Calculated properties

Calculations on ordered Sn0.5Si2.5N4 in #166 with GFN1-xTB (tight binding) yield an elastic constant C13 of 119.0 GPa, an elastic constant C33 of 499.2 GPa, an elastic constant C44 of 172.0 GPa, a Poisson's ratio (Hill average) of 0.199, a Vickers hardness (empirical estimate) of 26.21 GPa and a longitudinal speed of sound in a polycrystal of 9.860 km/s.

With LDA, we obtain for Hf in P6/mmm an elastic constant C13 of 58.45 GPa, an elastic constant C33 of 262.6 GPa, an elastic constant C44 of 49.41 GPa, a Poisson's ratio (Hill average) of 0.282, a longitudinal speed of sound in a polycrystal of 3.805 km/s and a transverse speed of sound in a polycrystal of 2.097 km/s. Experimentally, Hf (P63/mmc) has a longitudinal speed of sound of 3671 m/s. Experimentally, Hf (hcp, P63/mmc) has a Poisson's ratio of 0.26 and a transverse speed of sound of 2000 m/s.

With LDA, we obtain for Li2TaSbO6 in R3 an elastic constant C13 of 103.8 GPa, an elastic constant C33 of 299.8 GPa, an elastic constant C44 of 128.5 GPa, a Poisson's ratio (Hill average) of 0.211, a longitudinal speed of sound in a polycrystal of 6.602 km/s and a transverse speed of sound in a polycrystal of 3.998 km/s.

Calculations on HgZn2Te3 in P63mc with r²SCAN yield an elastic constant C13 of 26.66 GPa, an elastic constant C33 of 92.76 GPa, an elastic constant C44 of 16.55 GPa, a Poisson's ratio (Hill average) of 0.310, a longitudinal speed of sound in a polycrystal of 3.344 km/s and a transverse speed of sound in a polycrystal of 1.754 km/s.

With r²SCAN, we obtain for AuIn2 in #164 an elastic constant C13 of 54.59 GPa, an elastic constant C33 of 101.8 GPa, an elastic constant C44 of 15.37 GPa, a Poisson's ratio (Hill average) of 0.396, a longitudinal speed of sound in a polycrystal of 2.458 km/s and a transverse speed of sound in a polycrystal of 1.022 km/s.

With LDA, we obtain for ordered AlSb0.5As0.5 in #115 an elastic constant C13 of 49.08 GPa, an elastic constant C33 of 92.92 GPa and an elastic constant C44 of 43.16 GPa.

Calculations on MgAl2S2Se2 in #166 with PBE+D3(BJ) yield an elastic constant C13 of 13.58 GPa, an elastic constant C33 of 52.71 GPa, an elastic constant C44 of 11.71 GPa and a Poisson's ratio (Hill average) of 0.272.

With GGA-PBE, we obtain for MgZn2Se3 in P3m1 an elastic constant C13 of 31.44 GPa, an elastic constant C33 of 97.79 GPa and an elastic constant C44 of 17.52 GPa.

With GGA-PBEsol, we obtain for Be2RuPt in #123 an elastic constant C13 of 146.5 GPa, an elastic constant C33 of 414.0 GPa, an elastic constant C44 of 111.5 GPa, a Poisson's ratio (Hill average) of 0.292, a longitudinal speed of sound in a polycrystal of 5.686 km/s and a transverse speed of sound in a polycrystal of 3.080 km/s.

Calculations on NbC in #187 with GGA-PBE yield an elastic constant C13 of 133.4 GPa, an elastic constant C33 of 682.7 GPa and an elastic constant C44 of 39.42 GPa.

With GGA-PBE, we obtain for HfGeO4 in #113 an elastic constant C13 of 139.5 GPa, an elastic constant C33 of 448.1 GPa, an elastic constant C44 of 110.8 GPa, a Poisson's ratio (Hill average) of 0.269, a longitudinal speed of sound in a polycrystal of 6.699 km/s and a transverse speed of sound in a polycrystal of 3.763 km/s.

Calculations on wurtzite BP with r²SCAN yield an elastic constant C13 of 21.06 GPa, an elastic constant C33 of 477.3 GPa, an elastic constant C44 of 143.8 GPa, a Poisson's ratio (Hill average) of 0.119, a Vickers hardness (empirical estimate) of 26.27 GPa and a longitudinal speed of sound in a polycrystal of 11.64 km/s. As measured, BP (F-43m) has a Poisson's ratio of 0.19. As measured, BP (sphalerite (L.T.), F-43m) has a microindentation hardness of 37 GPa.

Calculations on Ga3Al3PAs5 in #156 (in the In3Al3PAs5 lattice) with LDA yield an elastic constant C13 of 12.30 GPa, an elastic constant C33 of 109.3 GPa, an elastic constant C44 of 35.63 GPa, a Poisson's ratio (Hill average) of 0.159, a longitudinal speed of sound in a polycrystal of 4.992 km/s and a transverse speed of sound in a polycrystal of 3.179 km/s.

Calculations on CuAu-ordered In0.5Ga0.5Sb in #115 with PBE+D3 (remark: doubtful) yield an elastic constant C13 of 33.71 GPa, an elastic constant C33 of 67.31 GPa and an elastic constant C44 of 30.89 GPa.

Calculations on 2H-WSe2 with rVV10 yield an elastic constant C13 of 14.02 GPa, an elastic constant C33 of 56.00 GPa, an elastic constant C44 of 14.49 GPa and a Poisson's ratio (Hill average) of 0.230. Experiment gives WSe2 (2H, P63/mmc) a C33 of 52.1 GPa (few layers, 300 K, Raman spectroscopy with linear chain analysis) and a C44 of 18.6 GPa (few layers, 300 K, Raman spectroscopy with linear chain analysis).

With r²SCAN, we obtain for HfWB in #156 (in the HfWC lattice) an elastic constant C13 of 151.0 GPa, an elastic constant C33 of 451.0 GPa, an elastic constant C44 of 37.66 GPa, a Poisson's ratio (Hill average) of 0.378, a longitudinal speed of sound in a polycrystal of 4.714 km/s and a transverse speed of sound in a polycrystal of 2.085 km/s.

Calculations on SnNbGe2 in #115 with GGA-PBE yield an elastic constant C13 of 50.74 GPa, an elastic constant C33 of 75.08 GPa, an elastic constant C44 of 4.42 GPa, a Poisson's ratio (Hill average) of 0.451, a longitudinal speed of sound in a polycrystal of 3.450 km/s and a transverse speed of sound in a polycrystal of 1.035 km/s.

Calculations on Mg2CdZnSe4 in #156 with GGA-PBEsol yield an elastic constant C13 of 36.52 GPa, an elastic constant C33 of 86.88 GPa, an elastic constant C44 of 13.96 GPa, a Poisson's ratio (Hill average) of 0.357, a longitudinal speed of sound in a polycrystal of 4.109 km/s and a transverse speed of sound in a polycrystal of 1.940 km/s.

With GGA-PBEsol, we obtain for ZnSiN2 in #160 an elastic constant C13 of 95.63 GPa, an elastic constant C33 of 369.6 GPa and an elastic constant C44 of 77.26 GPa.

Calculations on In2AlPAs2 in #119 with GGA-PBE yield an elastic constant C13 of 43.80 GPa, an elastic constant C33 of 85.86 GPa, an elastic constant C44 of 41.27 GPa, a Poisson's ratio (Hill average) of 0.269, a Vickers hardness (empirical estimate) of 4.791 GPa and a longitudinal speed of sound in a polycrystal of 4.676 km/s.

Calculations on Mg2TiSiO6 in #146 with GGA-PBEsol yield an elastic constant C13 of 89.23 GPa, an elastic constant C33 of 293.4 GPa, an elastic constant C44 of 89.88 GPa, a Poisson's ratio (Hill average) of 0.268, a longitudinal speed of sound in a polycrystal of 9.133 km/s and a transverse speed of sound in a polycrystal of 5.139 km/s.

With r²SCAN, we obtain for ZnBeSeTe in #156 an elastic constant C13 of 28.71 GPa, an elastic constant C33 of 139.5 GPa, an elastic constant C44 of 28.86 GPa, a Poisson's ratio (Hill average) of 0.259, a longitudinal speed of sound in a polycrystal of 4.600 km/s and a transverse speed of sound in a polycrystal of 2.622 km/s.

Calculations on ZrAlC2 in #123 with GGA-PBE yield an elastic constant C13 of 116.0 GPa, an elastic constant C33 of 317.8 GPa, an elastic constant C44 of 89.81 GPa, a Poisson's ratio (Hill average) of 0.270, a longitudinal speed of sound in a polycrystal of 8.123 km/s and a transverse speed of sound in a polycrystal of 4.561 km/s.

With GGA-PBE, we obtain for Mg4S2SeTe in #156 an elastic constant C13 of 32.45 GPa, an elastic constant C33 of 68.10 GPa, an elastic constant C44 of 14.14 GPa, a Poisson's ratio (Hill average) of 0.343, a longitudinal speed of sound in a polycrystal of 4.813 km/s and a transverse speed of sound in a polycrystal of 2.350 km/s.

Calculations on ordered AlSe0.25S0.75 in #156 with PBE+D3(BJ) yield an elastic constant C13 of 9.78 GPa, an elastic constant C33 of 38.73 GPa, an elastic constant C44 of 8.97 GPa and a Poisson's ratio (Hill average) of 0.250.

With GGA-PBE, we obtain for B2NP in R3m an elastic constant C13 of 71.27 GPa, an elastic constant C33 of 599.7 GPa and an elastic constant C44 of 179.6 GPa.

Calculations on InPO3 in #160 with rev-vdW-DF2 yield an elastic constant C13 of 55.23 GPa, an elastic constant C33 of 194.8 GPa, an elastic constant C44 of 12.14 GPa and a Poisson's ratio (Hill average) of 0.349.

With GGA-PBE, we obtain for Hf2SiC in P4/mmm an elastic constant C13 of 56.21 GPa, an elastic constant C33 of 344.4 GPa, an elastic constant C44 of 69.14 GPa, a Poisson's ratio (Hill average) of 0.243, a longitudinal speed of sound in a polycrystal of 5.218 km/s and a transverse speed of sound in a polycrystal of 3.040 km/s.

Calculations on GeCS4 in #82 with GGA-PBEsol yield an elastic constant C13 of 31.19 GPa, an elastic constant C33 of 61.19 GPa, an elastic constant C44 of 37.46 GPa, a Poisson's ratio (Hill average) of 0.211, a longitudinal speed of sound in a polycrystal of 4.706 km/s and a transverse speed of sound in a polycrystal of 2.848 km/s.

Calculations on In5GaP6 in #157 with r²SCAN yield an elastic constant C13 of 36.42 GPa, an elastic constant C33 of 144.5 GPa, an elastic constant C44 of 30.54 GPa, a Poisson's ratio (Hill average) of 0.279, a Vickers hardness (empirical estimate) of 5.549 GPa and a longitudinal speed of sound in a polycrystal of 5.083 km/s.

Calculations on TiSiC2 in #115 with r²SCAN+rVV10 yield an elastic constant C13 of 138.3 GPa, an elastic constant C33 of 316.3 GPa, an elastic constant C44 of 62.80 GPa, a Poisson's ratio (Hill average) of 0.340, a longitudinal speed of sound in a polycrystal of 9.021 km/s and a transverse speed of sound in a polycrystal of 4.444 km/s.

With GGA-PBE, we obtain for Hf3PtS8 in #166 an elastic constant C13 of 18.46 GPa, an elastic constant C33 of 73.80 GPa, an elastic constant C44 of 18.82 GPa, a Poisson's ratio (Hill average) of 0.246, a longitudinal speed of sound in a polycrystal of 3.505 km/s and a transverse speed of sound in a polycrystal of 2.035 km/s.